Compound; Space group; Method; Result; experimental value
KPt2Se3; R-3m; r2SCAN; formation energy -0.8 eV per atom; -
Pd2LuGd2; R-3, No. 148; r2SCAN; "shear modulus 16 GPa; Young's modulus 46 GPa"; -
AlBO3; P6322; r2SCAN; volume 8 Å³ per atom; AlBO3 (R-3c): volume 7.91 Å³/atom (diffraction)
ordered TlI0.25Cl0.75; Pm, No. 6; r2SCAN+rVV10; net magnetic moment 0.0 μB per atom; -
ordered Sr0.5Ca0.5HfO3; I-42m, No. 121; HSE06; calculated band gap 5.8 eV; -
HgPb2F6; P-62m, No. 189; HSE06; calculated band gap 3.7 eV; -
Sr(OH)Cl·2H2O; Cm, No. 8; r2SCAN+rVV10; "density 2.31 g/cm³; cohesive energy 3.91 eV/atom"; -
HgB2S4; I-4, No. 82; r2SCAN+rVV10; "density 4.87 g/cm³; energy above competing phases 28 meV/atom; cohesive energy 4.05 eV/atom"; -
TlTcO4; I41/amd; r2SCAN; "density 4.97 g/cm³; energy above competing phases 25 meV/atom; cohesive energy 4.73 eV/atom"; -
ZnCo(PO4)(OH); P-1; r2SCAN+U; "largest atomic moment 2.64 μB; magnetisation 0.00 T; lead of parallel spins over the best other order -1 meV per magnetic atom"; -
LuNiAs; P63/mmc; r2SCAN; "shear modulus 63.3 GPa; Young's modulus 162 GPa"; -
BeMn2As2; P42/nmc, No. 137; r2SCAN+rVV10; "density 5.05 g/cm³; energy above competing phases 103 meV/atom; cohesive energy 3.66 eV/atom"; -